First-principles data

β-silicon nitride, P63 before optimization
functional: GGA-PBE
volume: 11 Å³ per atom
experiment: volume 10.42 Å³/atom (diffraction)

rutile MgF2 (P42/mnm), -0.8% uniaxial strain along [110]
functional: vdW-DF-C09
volume: 11 Å³ per atom
experiment: unstrained MgF2 (P42/mnm): volume 10.73 Å³/atom (diffraction)

ordered Ge₀.₇₅Si₀.₂₅O₂ (R3̄)
functional: LDA
volume: 8 Å³ per atom

MgGe₂PbO₅ (P3m1), under 0.5 GPa
functional: r2SCAN+rVV10
remark: doubtful: it relaxed to a cell whose proportions differ from the given one's by over 8%
volume: 15 Å³ per atom

WMoCo6 (P4/mmm)
functional: GGA-PBE
remark: doubtful
volume: 12 Å³ per atom

Mo₆Al₇ (R3̄m), +1.6% [112̄0] uniaxial strain
functional: SevenNet-0 (machine-learned potential)
volume: 15 Å³ per atom

TaS2 (P63mc)
functional: PBE+D3(BJ)
volume: 19 Å³ per atom
experiment: TaS2 (Fmm2): volume 35.06 Å³/atom (diffraction)

Co2PtPd (Pmmm), +0.75% biaxial strain in the (001) plane
functional: GGA-PBEsol
volume: 13 Å³ per atom

BaSrZr₂O₆ (Pmm2), -2% [100] uniaxial strain
functional: rigid-ion Morse (force field)
remark: doubtful
volume: 14 Å³ per atom

C14 Laves phase TiFe2 (P63/mmc), +2% uniaxial strain along [11-20]
functional: GGA-PBEsol
volume: 12 Å³ per atom
experiment: unstrained TiFe2 (P63/mmc): volume 12.89 Å³/atom (diffraction)

Pb2SSe (P21/m)
functional: MACE-MPA-0 (machine-learned potential)
volume: 29 Å³ per atom

WMoGe2Si2 (C2/m)
functional: GGA-PBEsol
volume: 14 Å³ per atom

Sn₄S₃Se₄Te (P3m1)
functional: rev-vdW-DF2
volume: 26 Å³ per atom

ordered Ge₀.₅Si₂.₅N₄ (Pm), -1.5% [010] uniaxial strain
functional: GFN1-xTB (tight binding)
volume: 11 Å³ per atom

TaMoC₂ (P4/mmm)
functional: optB88-vdW
volume: 11 Å³ per atom

LuZrPtAu₃ (Cm), under 8 GPa
functional: PET-MAD-S 1.6 (machine-learned potential)
volume: 18 Å³ per atom